Within DFT (LDA), SnSi<sub>5</sub> [I-4m2] is found to have an enthalpy of formation of 0.09 eV per atom. Measurements on TiNbCN (alloy, Fm-3m) find a Poisson's ratio of 0.22 (sound velocity). TiNbCN [I4<sub>1</sub>md] was studied in DFT-PBEsol, where its elastic constant C<sub>33</sub> equals 616.2 GPa, its elastic constant C<sub>44</sub> equals 168.0 GPa, its Poisson's ratio (Voigt–Reuss–Hill average) equals 0.224, its v<sub>L</sub> (polycrystal) equals 9.201 km/s, its polycrystalline transverse sound velocity equals 5.486 km/s and its Θ<sub>D</sub> (elastic) equals 833.2 K. Within PBE+D3, Al<sub>2</sub>PSb [P-4m2] (+1.5% strain applied along the [001] axis) (remark: doubtful) is found to have an electron effective mass m* of 0.27 m0. rock-salt BaTe [Fm-3m] (+0.75% uniaxial strain along [110]) was studied in WC, where its m<sub>h</sub>* (harmonic average over directions) equals 0.370 m0. CsCl-type LuAu (+3% biaxial strain parallel to (001)) was studied in DFT-PBE, where its N(E) within ~0.2 eV of E<sub>F</sub> equals 0.485 states/eV per atom, its average Fermi velocity equals 6.999 10⁵ m/s, its intraband plasma frequency ω<sub>p</sub> (isotropic average) equals 5.805 eV, its bare in-plane plasma frequency ω<sub>p</sub>,ab equals 5.892 eV, its unscreened plasma frequency along c equals 5.628 eV and its mean ρ<sub>0</sub> × λ over crystal directions equals 11.68 10⁻¹⁶ Ω m². Al<sub>3</sub>BN<sub>2</sub>P<sub>2</sub> [P-4m2] (+0.8% strain applied along the [001] axis) was studied in DFT (LDA) (remark: doubtful: the gap is so narrow that the bands may be crossed or inverted), where its calculated minimum vertical band gap equals 0.297 eV. D022 TiAl<sub>3</sub> (-0.75% biaxial strain parallel to (001)) was studied in DFT (LDA), where its volume per atom equals 15.0 Å3/atom. MoSiAs [P4/nmm] was studied in DFT-r2SCAN, where its N(E) within ~0.2 eV of E<sub>F</sub> equals 0.538 states/eV per atom. Within DFT-r2SCAN, Nb<sub>3</sub>MoN<sub>4</sub> [P-6m2] is found to have a bulk modulus of 339 GPa. Within DFT-PBEsol, Rb<sub>2</sub>PtS<sub>2</sub> [Immm] is found to have a calculated minimum vertical band gap of 1.828 eV. GaBP2 [P-4m2] was studied in DFT-PBEsol (remark: without LO-TO splitting), where its highest Γ-point phonon frequency equals 676 cm-1. Within DFT-r2SCAN, CaZn2P2 [P-3m1] is found to have an electron effective mass m* of 0.33 m0. Within RPBE, zincblende ZnSe [F-43m] (+1% biaxial strain parallel to (111)) is found to have a strain energy of 1.415 meV per atom and a mean in-plane stress σ<sub>∥</sub> (positive = tensile) of 0.896 GPa. In experiments on unstrained BaS (Fm-3m), the static permittivity is 11.3. B1 BaS (-2.4% biaxial strain parallel to (110)) was studied in DFT-PBEsol, where its static dielectric constant κ equals 14.1. Experiment gives CdS (F-43m) a band gap of 2.5 eV (β, zincblende). Within DFT-r2SCAN, zincblende CdS [F-43m] is found to have a calculated bandgap energy of 1.52 eV. Within DFT-r2SCAN, RuWN [P4/nmm] (lattice parameters set to ZrWN values) is found to have a mean nearest-neighbour (NN) spacing of 2.095 angstrom and an average Ru-site bond length (first coordination sphere) of 2.069 angstrom.